{"compound": "cesium hexafluorohafnate", "space_group": "P-3m1, No. 164", "method": "r2SCAN-L", "calculated direct gap Eg^dir [eV]": 7.74}
{"compound": "spinel mercury chromium selenide", "method": "r2SCANh", "calculated direct gap Eg^dir [eV]": 0.70, "experiment": "band gap = 0.8 eV (295 K, optical absorption edge)"}
{"compound": "orthopyroxene-type manganese metagermanate", "method": "r2SCAN+D3", "remark": "D3 may have made this false", "calculated direct gap Eg^dir [eV]": 1.18}
{"compound": "NaCl-type lithium bromide", "system": "single point on the r2SCAN geometry", "method": "B3LYP", "calculated direct gap Eg^dir [eV]": 6.66, "experiment": "band gap = 7.6 eV"}